Simulation summary

CsGaTe2 [Ama2] was studied in PET-MAD-S 1.6 (machine-learned potential), where its volume equals 46.8 Å³/atom. As measured, CsGaTe2 (C2/c) has a volume of 38.40 Å³/atom (diffraction).